Simulation summary

According to HISS, ordered In0.5Al0.5P0.75As0.25 (space group R3m) has a volume of 23 Å³ per atom.

According to GFN1-xTB (tight binding), ordered Sn0.375Si0.125Ge0.5 (space group Amm2) ((100) plane strained biaxially by -0.5%) has an energy relative to the unstrained cell of 0.381 meV/atom and a mean in-plane stress, positive in tension of -0.406 GPa.

At the SevenNet-l3i5+D3(BJ) (machine-learned potential) level, monoclinic diarsenic tritelluride shows a volume of 27 Å³ per atom. Experiment gives As2Te3 (C2/m) a volume of 28.47 Å³/atom (diffraction).

At the DFT (LDA) level, NSc2SnTi (space group P4/mmm) (remark: doubtful: it includes the strain energy of another functional's geometry) shows a formation energy of -1.4 eV per atom.